DFT results

Formula, Space group, System, Theory, Volume [Å³ per atom], expt.
CaAuAl, P-62m, -, r²SCAN+SOC, 21.1, -
TiRuSi, P-62m, -, PET-OMat-S (machine-learned potential), 14.4, TiRuSi (Ima2): volume 14.16 Å³/atom (diffraction)
GaB4As3PSb, P1, -1.6% uniaxial strain along [100], SevenNet-l3i5 (machine-learned potential), 15.5, -
CoPtSi2, Pmc21, -, AM05, 13.0, -
BaRh2Sb2, I4/mmm, -, HSE06, 24.5, -
MgLaPd2Ge2, P-3m1, -, SevenNet-l3i5 (machine-learned potential), 19.6, -
2H-Si0.5Ge0.5, -, -, Tersoff (force field), 21.3, -
HfVSi2O7, C2, -, HSE06, 11.7, -